triclinic AlBrI2 (space group P-1, triclinic) by rVV10 -> average volume per atom 38.0 Å³ per atom
tetragonal VTaTi2Ge2 (space group P-4m2, tetragonal) by LDA -> average volume per atom 15.2 Å³ per atom
tetragonal Sn4NiCo (space group P4/mmm, tetragonal) by AM05 -> average volume per atom 19.3 Å³ per atom
tetragonal Al2BaPo4 (space group I422, tetragonal) by PBEsol -> average volume per atom 36.4 Å³ per atom
monoclinic Cd2K2SPo2 (space group C2/m, monoclinic) by HSE06 -> average volume per atom 35.6 Å³ per atom
orthorhombic GaAlAg4Pd4 (space group Cmmm, orthorhombic) by PBEsol -> average volume per atom 15.2 Å³ per atom
InAl2GaN2Sb2 (space group Pm) by r2SCAN -> average volume per atom 19.7 Å³ per atom
Sn5C (space group I-4m2) by HSE06 -> average volume per atom 27.8 Å³ per atom
orthorhombic niobium (space group Fddd, orthorhombic), -0.75% biaxial strain in the (010) plane by HSE06 -> average volume per atom 18.1 Å³ per atom; vs measured: unstrained Nb (Im-3m): volume = 17.98 Å³/atom (diffraction)
orthorhombic Zn3Rh3Ir3VTa2 (space group Imm2, orthorhombic) by r2SCAN -> average volume per atom 14.3 Å³ per atom
rhombohedral Sn3In3SrBa2H3 (space group R3, rhombohedral) by HSE06 -> average volume per atom 26.1 Å³ per atom
AlB2-type niobium diboride, +1.6% biaxial strain in the (10-10) plane by PET-OMAD-S (machine-learned potential) -> average volume per atom 9.3 Å³ per atom